A (111)-oriented surface of PdTeI2 (P-1, no. 2) was studied in r2SCAN+rVV10, where its surface formation energy equals 0.25 J/m².

Lu3AlO6 (R-3, no. 148) was studied in DD-r2SCANH with spin-orbit coupling, where its bandgap difference (lowest direct − fundamental, DD-r2SCANH) equals 0.16 eV.

Within r2SCAN meta-GGA, La6Rh3Pd (R3, no. 146) is found to have a calculated Eg of 0.00 eV.

Within r2SCAN+rVV10, a (001)-oriented surface of Y4CBi2 (I4/mmm, no. 139) is found to have a vacuum work function of 2.69 eV.

Within HSE06 hybrid DFT, LuCuAsO (P4/nmm) is found to have a calculated Eg of 0.00 eV.

LaGaSe2 (Pm, no. 6) was studied in r2SCAN+rVV10, where its ρ_calc equals 6.19 g cm⁻³, its E_compound − E_competing phases equals 28 meV/atom and its atomisation energy per atom equals 4.78 eV/atom.

Within r2SCAN meta-GGA, the (114) surface of Sc3Ni3Zn (Cmcm) (no spin) is found to have a vacuum work function of 3.77 eV.

HgBeTe2 (I-42d, no. 122) was studied in fully quasi-harmonic phonons in HSE06 (with r2SCAN's k-mesh correction), where its mean linear thermal expansivity at T = 300 K from fully quasi-harmonic HSE06 phonons equals 9.7 ppm/K.

Sc4BiS2 (R-3m, no. 166) was studied in r2SCAN meta-GGA, where its volume per atom equals 21.3 Å³ per atom.

PuNiC2 (Amm2, no. 38) was studied in r2SCAN meta-GGA, where its largest atom-resolved magnetic moment equals 4.69 μ_B, its saturation magnetisation μ_0M_s equals 0.00 T, its magnitude of the spin polarization at the Fermi level equals 0.00 % and its min(E_non-FM) − EFM equals -20 meV per magnetic atom.

Within r2SCAN+rVV10, Ga4GeAs2Se (I-42m) is found to have a volume per atom of 23.0 Å³ per atom.

LiIn5O8 (F-43m, no. 216) was studied in HSE06 hybrid DFT, where its calculated Eg equals 2.49 eV.

half-Heusler MgPdSb (F-43m) was studied in the bands' velocities (r2SCAN, with PBEsol's spin-orbit correction), where its plasma energy ħω_p (r2SCAN) equals 6.05 eV.

Ag2CdSiSeS3 (Cm) was studied in r2SCAN meta-GGA, where its optical permittivity ε_opt equals 6.20.

Within G0W0@r2SCAN (with r2SCAN's spin-orbit coupling added), chalcopyrite MgSiAs2 (I-42d) is found to have a calculated lowest direct G₀W₀ quasiparticle gap including SOC of 2.05 eV and a calculated difference between the direct and fundamental band gaps (G0W0+SOC) of 0.00 eV.

PrNiSb (P63/mmc) was studied in r2SCAN, from the optical spectrum, where its free-carrier plasma frequency ωp equals 2.74 eV.

Within HSE06 hybrid DFT, Na2HfTe3 (C2/m) is found to have a κL along the highest-κL direction (BTE, HSE06, 300 K) of 0.81 W/m·K and an increase in lattice thermal conductivity on isotopic purification at 300 K (HSE06) of 0.29 %.

Within anisotropic Eliashberg theory in PBEsol, ScZrN2 (R-3m, no. 166) is found to have a superconducting critical temperature Tc (anisotropic Migdal–Eliashberg) of 2.1 K.

WZ GaAs (temperature: 300, mass of: As, mass: 31.0) was studied in Boltzmann equation in r2SCAN, with As's mass set to 31, where its share of κ_lat due to interband phonon tunnelling at 300 K (r2SCAN, Boltzmann equation, mass substitution on one element) equals 0.00 %, its relative weight of four-phonon processes in the scattering of heat-conducting phonons at 300 K after changing the mass of one atomic species (r2SCAN Boltzmann transport) equals 24.0 %, its mean free path above which phonons carry half of the heat at 300 K (Boltzmann transport equation, r²SCAN, altered mass for one element) equals 782.6 nm, its κL along a at 300 K (BTE, r2SCAN, one element's mass modified) equals 82.80 W/m·K, its b-axis lattice thermal conductivity at 300 K (BTE, r2SCAN) with the atomic mass of one element changed equals 82.80 W/m·K and its lattice thermal conductivity along the c axis at 300 K (BTE, r2SCAN, one element's mass modified) equals 76.64 W/m·K.

Within HSE06 hybrid DFT, B3 BeTe is found to have a calculated minimum direct energy gap of 4.49 eV and a calculated band gap in the presence of spin-orbit coupling of 2.38 eV. In experiments on it, the smallest direct gap is 4.1 eV (zinc blende, 300 K, optical reflection) and the band gap is 2.8 eV.

Within G0W0@PBEsol, Heusler Pd2MnSn is found to have an electron lifetime at 2 eV (G0W0 on PBEsol) of 2.3 fs, an electron IMFP at 2 eV from PBEsol-based G0W0 of 1.2 nm, an electron IMFP at 5 eV from PBEsol-based G0W0 of 1.2 nm, a hole lifetime at 2 eV (G0W0 on PBEsol) of 6.7 fs, an inelastic mean free path λh for holes at 2 eV from one-shot GW with a PBEsol starting point of 1.2 nm and a majority-to-minority electron IMFP ratio λ↑/λ↓ at 2 eV from G₀W₀ with a PBEsol starting point of 9.9.

Within DD-r2SCANH with spin-orbit coupling, As4O5Cl2 (P2_1/c, no. 14) is found to have a bandgap difference (lowest direct − fundamental, DD-r2SCANH) of 0.00 eV.

Within Boltzmann equation in r2SCAN, LaPdBi (F-43m, no. 216) is found to have a ratio of coherence conductivity κc to total lattice thermal conductivity κL at 300 K (BTE with the r2SCAN functional) of 2.00 %, a κph anisotropy ratio (max/min, 300 K, r2SCAN-BTE) of 1.00, a lowest principal lattice thermal conductivity at 300 K from the phonon Boltzmann equation with r2SCAN force constants of 2.67 W/m·K, a mean phonon Γ/ω at 300 K (r2SCAN BTE) of 1.30 % and a κl,avg at T = 300 K (r²SCAN) of 2.7 W/m·K.

Nb5Al (Cmmm, no. 65) was studied in r2SCAN meta-GGA, where its net magnetic moment μ equals 0.00 μ_B/atom.

Within G0W0 with spin-orbit coupling, Li2Ga7 (R3m, no. 160) is found to have a calculated Eg of 0.20 eV.

MgCdTeSe (R3m) was studied in r2SCAN+rVV10, where its BTE-calculated LTC along the a axis at 300 K using r2SCAN equals 7.05 W/m·K, its r2SCAN lattice thermal conductivity κL in the b direction at 300 K from the phonon Boltzmann equation equals 7.05 W/m·K, its c-axis phonon thermal conductivity κph at T = 300 K (Boltzmann transport equation, r²SCAN meta-GGA) equals 5.54 W/m·K, its phonon mean free path at 50% cumulative lattice thermal conductivity at 300 K (BTE, r2SCAN) equals 48.9 nm, its direction-averaged phonon thermal conductivity of the isotopically pure crystal at 300 K from the Boltzmann transport equation with r2SCAN equals 6.73 W/m·K and its proportion of heat-carrying phonon scattering due to four-phonon interactions in an r2SCAN BTE calculation at 300 K equals 24.4 %.

Within r2SCAN+rVV10, a (11-20)-oriented surface of MgCdTeS (P3m1, no. 156) is found to have a surface formation energy of 0.33 J/m².

Within r2SCAN meta-GGA, KTbS2 (R-3m, no. 166) is found to have a volume per atom of 26.1 Å³ per atom. In the lab, it shows a volume of 25.94 Å³/atom (295 K, diffraction).

LaGdO2 (R-3m) was studied in r2SCAN meta-GGA, where its volume per atom equals 15.9 Å³ per atom.

Within HSE06 hybrid DFT, SrSnI4 (C2/m, no. 12) is found to have a net magnetic moment μ of 0.00 μ_B/atom.

Within r2SCAN meta-GGA, Sr2(CN2)Cl2 (C2/m, no. 12) is found to have a BTE-calculated LTC along the a axis at 300 K using r2SCAN of 4.74 W/m·K, a r2SCAN lattice thermal conductivity κL in the b direction at 300 K from the phonon Boltzmann equation of 4.40 W/m·K, a c-axis phonon thermal conductivity κph at T = 300 K (Boltzmann transport equation, r²SCAN meta-GGA) of 3.53 W/m·K, a phonon mean free path at 50% cumulative lattice thermal conductivity at 300 K (BTE, r2SCAN) of 21.1 nm, a direction-averaged phonon thermal conductivity of the isotopically pure crystal at 300 K from the Boltzmann transport equation with r2SCAN of 4.23 W/m·K and a proportion of heat-carrying phonon scattering due to four-phonon interactions in an r2SCAN BTE calculation at 300 K of 12.4 %.

Cu2B2Se3S (C2) was studied in r2SCAN meta-GGA, where its volume per atom equals 16.1 Å³ per atom.